Computed values

[revPBE+D3] Mn₂Ti in P6₃/mmc, No. 194: spin moment of titanium = 0.00 Bohr magnetons, spin moment of manganese = 0.00 Bohr magnetons
[DFT-PBEsol] BNaO₈Si₃ in P1̄, No. 2: polycrystalline shear modulus G = 45.7 GPa, polycrystalline Young's modulus E = 112 GPa, Poisson's ratio of a randomly oriented polycrystal = 0.228, elastic stiffness coefficient c11 = 210 GPa, elastic stiffness coefficient c12 = 10.7 GPa, elastic stiffness coefficient c13 = 47.1 GPa
[HSE06+D3] Na3AlF6 in P21/c: calculated E_gap = 9.48 eV
[hybrid DFT (HSE06)] Ag₇P₃PbS₁₂ in P2₁/c, No. 14 (remark: it relaxed far from the starting structure): atomic volume = 22.8 Å³ per atom; vs experiment: volume = 21.37 Å³/atom (293 K, diffraction)